Task: estimate the DFT-PBEsol result for FePd₃ [R3̄m, no. 166].
Answer: magnetization M 0.96 Bohr magnetons per atom
Experiment gives FePd3 (Pm-3m) a saturation moment per atom of 1.147 μB (experimental moment per unit cell).

Q: What does rVV10 give for a 2D sheet of Al₂Bi₂As₃I₃ (fixed Bi₂Al₂As₃Br₃ cell)?
A: The average distance from each atom to its closest neighbor is 2.627 Å, the vertical distance between the top and bottom atoms is 8.718 Å and the average I-site bond length (first coordination sphere) is 2.628 Å.

Task: estimate the mBJ result for HgSiO3 [C2/m].
Answer: harmonic mean of the directional hole effective masses 2.223 m_0

Task: estimate the DFT (LDA) result for Zn₅Mg₃O₈ [Cm, no. 8] (-0.75% equibiaxial strain in (100)).
Answer: conduction-band effective mass 0.22 m_0

Q: What does PBEsol+D3(BJ) give for HgCl [I4/mmm] (remark: doubtful: it relaxed to a cell whose proportions differ from the given one's by over 8%)?
A: The wavenumber of the lowest-lying optical phonon at the Brillouin zone centre (negative if imaginary) is 29.10 cm-1.

Q: What does DFT-PBE give for GaAl2SbAs2 [I-4m2] (at 2 GPa) (remark: doubtful)?
A: The static dielectric constant κ is 14.0.

Task: estimate the r2SCANh result for ZrSiO₄ [P4̄m2, no. 115].
Answer: computed Eg^dir 3.948 eV

Task: estimate the DFT-PBE result for a 2D sheet of MoSe₂ (+3% in-plane biaxial strain).
Answer: electron affinity (EA) 4.30 eV

Q: What does rVV10 give for SnO [Pmn2₁, no. 31] (+1.2% equibiaxial strain in (010))?
A: The computed electronic band gap is 1.44 eV.
Measurements on unstrained SnO (P4/nmm) find a band gap of 0.7 eV.

Q: What does DFT-PBEsol give for SnSiC₂ [P4̄m2, no. 115] (+3% equibiaxial strain in (110))?
A: The volume is 13.3 A^3/atom.

Q: What does r2SCAN+D3(BJ) give for β-Ge₃N₄ [P6₃/m, no. 176] (starting from the P63 structure) (remark: doubtful: it includes the strain energy of another functional's geometry)?
A: The ΔEf is -0.21 eV per atom.
Experimentally, Ge3N4 (phase not stated) has a formation enthalpy of -61.9 kJ/mol (298 K).

Task: estimate the HSE06@PBE result for a 2D sheet of Bi₂Te₂Se (+1.5% in-plane biaxial strain).
Answer: E_vac − E_VBM 5.71 eV